formula & symmetry & system & method & remark & result & expt. \\
\hline
InAlCl$_{6}$ & C2 & - & LDA & doubtful & hole effective mass m$_{h}$* harmonically averaged over directions 2.276 m0 & - \\
Nb$_{3}$GaN & Cmcm & biaxial ε$_{∥}$ = -1.6%, (001) plane & HSE & - & near-Fermi-level density of states (DOS, window half-width ≈ 0.2 eV) 0.399 states/eV per atom; strain energy 9.728 meV per atom; mean biaxial stress (tension positive) -6.941 GPa & - \\
Cr$_{3}$Ni$_{2}$ & P4/mmm & - & GGA-PBEsol & doubtful & bulk modulus B 186 GPa & - \\
chalcopyrite copper gallium sulfide & I$\bar{4}$2d & - & r²SCAN & - & cell volume per atom 18.6 A^3/atom & volume 18.72 Å³/atom (diffraction) \\
Au5Zn4Al & P4/mmm & - & GGA-PBEsol & without LO-TO splitting & top zone-centre optical mode 245 cm^-1 & - \\
MoGa2 & P6222 & - & PET-OMAD-S (machine-learned potential) & - & single-crystal elastic constant C44 33.94 GPa; ν$_{H}$ 0.286; polycrystalline P-wave velocity 4.913 km s⁻¹; transverse elastic wave velocity in the polycrystal 2.689 km s⁻¹; Debye characteristic temperature from elastic data 344.7 K & - \\
NbPtCu$_{4}$ & F$\bar{4}$3m & - & PET-MAD-S 1.6 (machine-learned potential) & - & bulk modulus B 199 GPa & - \\
Cd$_{2}$SnGeAs$_{4}$ & Ama2 & - & GGA-PBEsol & - & cell volume per atom 26.7 A^3/atom & - \\